When the MnNiAs(110) surface (F$\bar{4}$3m, #216) (film thickness 10.0 Å) is calculated with LDA, the theoretical band-gap energy is 0.0 eV.

We ran PBE on the (010) surface of In4AlP3Sb2 (R3m) (6.4 Å film) and found that its theoretical band-gap energy is 0.4 eV.

We ran PBEsol on the (11-20) surface of Mg2Zn2S3Se (P3m1) (5.9 Å film) and found that its theoretical band-gap energy is 2.6 eV.

When Pb4Al2TaNbO12 (I4/mmm) is calculated with LDA, the theoretical band-gap energy is 1.1 eV.

When ZrSiC$_2$ (P6$_3$mc, #186) is calculated with PBE, the theoretical band-gap energy is 0.9 eV.

When the NbV(010) surface (Cmmm, #65) (film thickness 18.6 Å) is calculated with PW91, the theoretical band-gap energy is 0.0 eV.

When a sheet of HfPt$_2$Se$_6$ (C2/m, #12) (2-layer slab) is calculated with GLLB-SC, the theoretical band-gap energy is 0.9 eV.

We ran PBE on TiTa$_2$NbO$_8$ (C2/m, #12) and found that its theoretical band-gap energy is 0.0 eV.

When Ge3N4 (I-43d) is calculated with B3LYP, the theoretical band-gap energy is 3.7 eV.

When the GaAlN$_2$(11$\bar{2}$0) surface (P3m1, #156) (film thickness 7.9 Å) is calculated with PBEsol, the theoretical band-gap energy is 2.1 eV.

When a sheet of ScSb3Se2Te4 (Pm) (1 layer) is calculated with PBE+D3(BJ), the theoretical band-gap energy is 0.8 eV.

When the (11-20) surface of MgZn2S3 (P3m1) (3.9 Å film) is calculated with HSE06, the theoretical band-gap energy is 4.1 eV.

Experimentally, bulk AlN (2H, P63mc) has a band gap of 6.2 eV (direct). When the 2H-aluminium nitride(10$\bar{1}$0) surface (film thickness 5.4 Å) is calculated with HSE06@PBE, the theoretical band-gap energy is 3.8 eV.

We ran LDA on NbV$_2$B$_3$ (I4/mmm, #139) and found that its theoretical band-gap energy is 0.0 eV.

We ran PBEsol on a (001) film of yttrium monoantimonide (YSb) (~12 Å thick, outermost Y replaced by La) and found that its theoretical band-gap energy is 0.0 eV.

In experiments on InAs0.50Sb0.50 (alloy, zinc blende, F-43m), the band gap is 0.11 eV (film, 5 K, magneto-infrared transmission). When the CuPt-ordered In$_2$AsSb(11$\bar{2}$0) surface (R3m, #160) (film thickness 4.5 Å) is calculated with HSE06, the theoretical band-gap energy is 1.9 eV.